formula  space group  case  method  remark  result  measured
CsNiCl3-type CsCdBr3  -  antimony dopant on a cadmium site, 1 in every 6 substituted  DFT (PBEsol)  -  energy of substitution 2.56 eV  -
HfTiS2Se2  P3m1  Te substituting for S (next to 3 Hf), 1 in 8  DFT (PBE)  doubtful: it includes the strain energy of another functional's geometry  energy of substitution 1.29 eV  -
W3Re  Immm, orthorhombic  (010) surface plane, 8.9 Å slab  r2SCAN meta-GGA  -  specific surface energy 3.40 J m⁻²  -
SiGe3  P-4m2, tetragonal  -  DFT (PBEsol)  -  V/N 22.2 Å3/atom  -
MgMnGe  P4/nmm, tetragonal  (100) surface plane, 5.8 Å slab  vdW-DF-C09  -  density of electronic states g(E) within roughly 0.2 eV on either side of the Fermi level 0.699 states/eV per atom; spin polarisation near the Fermi level -4.15 %; maximum site-projected spin moment 3.207 μB  -
rock-salt MgS  -  (110) surface plane, 9.2 Å slab  PW91  -  ionisation energy 4.97 eV  -
B1 HfN  -  (110) surface plane, 4.8 Å slab  DFT (PBE)  -  density of electronic states g(E) within roughly 0.2 eV on either side of the Fermi level 0.674 states/eV per atom  -
HfGeO4  Pc, monoclinic  -  DFT (PBE)  -  isotropic shear modulus μ (Hill approximation) 88.92 GPa; Young's modulus (Voigt–Reuss–Hill average) 232.2 GPa; highest zone-center phonon frequency of the computed cell 753.7 cm-1; Poisson's ratio (Hill) 0.306; vL (polycrystal) 6.247 km s⁻¹; shear sound speed (polycrystalline) 3.303 km s⁻¹  -
theta-Al2O3  -  -  DFT (PBE)  -  V/N 9.7 Å3/atom  volume 9.37 Å³/atom (diffraction)
La9Pd4Pt2  P1  -  DFT (PBEsol)  -  formation energy from the elements -0.71 eV/atom  -
SnSiGe2  P3m1, trigonal  (11-20) surface plane, 6.2 Å film with H-terminated surfaces  r2SCAN meta-GGA  doubtful: it includes the strain energy of another functional's geometry  E_surf with the bulk solid and H2 molecules as reference states 0.283 J m⁻²  -
In2AlP2As  Imm2, orthorhombic  (100) surface plane, 4.2 Å slab  DFT (PBE)  -  conduction band minimum below the vacuum level 3.58 eV  -